Calculated properties

| Formula | Symmetry | Case | Method | Computed direct gap E_g,dir [eV] | expt. |
|---|---|---|---|---|---|
| Tl₂SnMg₂Te₄ | C2/m, no. 12 | - | optB88-vdW | 1.201 | - |
| magnesium germanium nitride | I4̄2d, no. 122 | at 9 GPa | r2SCAN | 3.506 | MgGeN2 (Pna21): band gap 4.28 eV (film, optical transmittance) |
| ScGaAl2N4 | R3m | +2.25% biaxial strain in the (0001) plane | HSE06 | 3.705 | - |
| BeMgZn2S4 | P-42m | - | HSE06 | 4.126 | - |
| Sc6InN7 | R-3 | - | GW (G0W0@HSE06) | 2.711 | - |
| W₂SO₅ | P4mm, no. 99 | - | PBE0 | 2.573 | - |
| wolframite-type magnesium molybdate | P2/c, no. 13 | - | r2SCAN | 2.958 | MgMoO4 (C2/m): band gap 4.97 eV (single crystal, optical absorption edge) |
| TlSe-type thallium indium telluride | - | - | rSCAN | 1.046 | - |
| Ag₃AsS₂Te₂ | C2, no. 5 | on the lattice of Ag3SbS2Te2 | HSE06 | 0.664 | - |
| YCuOS | R-3m | - | r2SCAN50 | 5.600 | - |
| SrBiAsO₆ | P312, no. 149 | - | HSE06 | 3.321 | - |
| SrSnO2 | Pmmn | - | DD-r2SCANH | 2.544 | - |